Calculated properties

## InSb (indium monoantimonide) (P63/mmc)
revTPSS results
volume: 28 Å³ per atom
experiment: InSb (F-43m): volume 34.12 Å³/atom (diffraction)

## In3TiO6 (R3)
PBEsol results
bulk modulus: 152 GPa

## fcc copper
PBE results
remark: doubtful
elastic constant C11: 171.9 GPa
elastic constant C12: 120.7 GPa
Poisson's ratio (Hill average): 0.340
longitudinal speed of sound in a polycrystal: 4.830 km/s
experiment: C11 168 GPa (fcc, single crystal), C12 122.1 GPa (fcc), Poisson's ratio 0.33 (fcc, approximate), longitudinal speed of sound 5.01 km/s (approximate)

## Al6CuPt2 (P-3m1), under 4 GPa
r2SCAN results
lattice constant a: 4.068 Å
lattice constant c: 10.17 Å
density: 7.012 g/cm³
mean distance to the nearest neighbour: 2.492 Å
shortest distance from Al to its first shell of neighbours: 2.463 Å
longest distance from Al to its first shell of neighbours: 2.973 Å

## 1T-platinum(IV) selenide, (0001)-plane biaxial strain: -0.75%
PBE+D3(BJ) results
density of states within about 0.2 eV of the Fermi level: 0.239 states/eV per atom
mean Fermi velocity: 4.665 10⁵ m/s
energy relative to the unstrained cell: 1.347 meV/atom
mean in-plane stress, positive in tension: -1.464 GPa

## rutile titanium(IV) oxide, ε_[001] = +2%, uniaxial
r2SCAN results
energy relative to the unstrained cell: 4.892 meV/atom
uniaxial stress, positive in tension: 7.619 GPa

## tetragonal perovskite lead(II) titanate, +1.6% [110] uniaxial strain, lateral dimensions fixed
PBEsol results
mean distance to the nearest neighbour: 2.003 Å
shortest distance from Ti to its first shell of neighbours: 1.770 Å
longest distance from Ti to its first shell of neighbours: 1.983 Å

## NbTaNa2O6 (R3), ε_[0001] = +0.75%, uniaxial
PBE results
lattice constant a: 5.539 Å
lattice constant c: 13.92 Å
density: 5.600 g/cm³
mean distance to the nearest neighbour: 2.023 Å
longest distance from Na to its first shell of neighbours: 2.594 Å
mean transverse strain: -0.169 %

## Li2TiWF12 (R-3m), +3% biaxial strain in the (0001) plane, other dimensions held
PET-MAD-S 1.6+D3(BJ) (machine-learned potential) results
energy relative to the unstrained cell: 5.231 meV/atom
mean in-plane stress, positive in tension: 1.726 GPa

## Tl4Eu3Si6 (P-3m1)
PBE+U results
largest spin moment on one atom: 6.730 μB

## ordered Cd0.5Zn0.5Se (P3m1), ε_[1-100] = -3%, uniaxial
PBEsol results
energy relative to the unstrained cell: 3.949 meV/atom
uniaxial stress, positive in tension: -1.550 GPa

## B4N3As (Pmm2)
PBE+D3(BJ) results
formation energy: -0.2 eV per atom

## TaMoS4 (P-6m2), +1.2% biaxial strain in the (0001) plane
LDA results
density of states within about 0.2 eV of the Fermi level: 0.402 states/eV per atom

## PbSiC2 (P3m1), -3% (0001) biaxial strain, out-of-plane dimension fixed
PBEsol results
theoretical band gap: 0.6 eV

## InTe (indium(II) telluride) (P63/mmc), ε_[11-20] = +1.5%, uniaxial
PBE+D3(BJ) results
energy relative to the unstrained cell: 1.056 meV/atom
uniaxial stress, positive in tension: 0.633 GPa

## ordered Sn0.5Ge0.5S (Pmn21)
LDA results
hole mass (harmonic mean over directions): 0.307 m_e

## Al4GaP4As (R3m)
GFN1-xTB (tight binding) results
remark: without LO-TO splitting
highest zone-center phonon: 424 cm⁻¹

## ordered Hf0.75Zr0.25O2 (Amm2)
HSE06@PBE results
theoretical band gap: 6.4 eV

## VFeCoNi (Pmmm)
PBE results
remark: doubtful
density of states within about 0.2 eV of the Fermi level: 0.505 states/eV per atom
mean Fermi velocity: 3.100 10⁵ m/s
spin polarisation near the Fermi level: -71.33 %
largest spin moment on one atom: 1.934 μB

## FeSc3Y3Sb2 (Amm2)
PBEsol results
volume: 23 Å³ per atom

## ordered In0.75Al0.25P (R3m), (0001)-plane biaxial strain: +2%
PBEsol results
remark: doubtful
mean electronic relative permittivity: 10.85
long-wavelength refractive index (mean over directions): 3.294

## IrMoSe2Te2 (P2/m)
PBEsol results
density of states within about 0.2 eV of the Fermi level: 0.412 states/eV per atom
spin polarisation near the Fermi level: 18.17 %
largest spin moment on one atom: 0.716 μB

## BaO6BrCl (Cc), (010)-plane biaxial strain: +1.6%
MACE-MPA-0+D3(BJ) (machine-learned potential) results
volume: 18 Å³ per atom

## Mo2SSeTe2 (P3m1), (0001)-plane biaxial strain: -1%
r2SCAN+rVV10 results
energy relative to the unstrained cell: 3.007 meV/atom
mean in-plane stress, positive in tension: -2.068 GPa

## SnHfPb2O6 (P4/mmm)
PBEsol results
electron effective mass: 0.28 electron masses

## half-Heusler BiPtDy, (001)-plane biaxial strain: -2.25%
PBE results
volume: 25 Å³ per atom

## CaIrO3 (calcium iridate) (Cmcm)
PBEsol results
remark: doubtful
magnetic moment: 0.1 μB per atom
experiment: saturation moment per atom 0.008 μB (polycrystal, 5 K, SQUID magnetometry)

## GeO2 (germanium(IV) oxide) (C2/c), +1.6% (001) biaxial strain, out-of-plane dimension fixed
PBE0@PBE results
theoretical smallest direct gap: 5.933 eV
experiment: unstrained GeO2 (rutile, P42/mnm): band gap 4.68 eV

## MoS2 (moly disulfide), two-dimensional (2D) nanosheet, under an in-plane biaxial strain of +2.4%
HSE06@PBE results
theoretical smallest direct gap: 1.858 eV

## CaAgAs (P63/mmc)
r2SCAN results
remark: doubtful: the gap is so narrow that the bands may be crossed or inverted
theoretical smallest direct gap: 0.073 eV

## HgZnCd4Te6 (Pm)
PET-OMat-S (machine-learned potential) results
volume: 35 Å³ per atom

## Al2NiRh (P4/mmm), under 6 GPa
MACE-MPA-0 (machine-learned potential) results
volume: 12 Å³ per atom